Measurements on CdO (Fm-3m) find a volume of 12.94 Å³/atom (diffraction). At the PET-OMat-S (machine-learned potential) level, rock salt CdO shows a V/N of 13.7 Å³/atom.
At the PET-MAD-S 1.6 (machine-learned potential) level, Ag5CuIn2 [Pmm2] shows a VRH shear modulus G of 26.94 GPa, a Young's modulus (Voigt–Reuss–Hill average) of 72.88 GPa and a highest zone-center phonon frequency of the computed cell of 165.9 cm-1.
At the DFT (r2SCAN) level, Ag2AuAs [#63] shows a near-Fermi-level density of states (DOS, window half-width ≈ 0.4 eV) of 0.104 states/eV per atom.
According to DFT-PBE, NbW [#123] ((3+3) SL) has a V/N of 17.0 Å³/atom.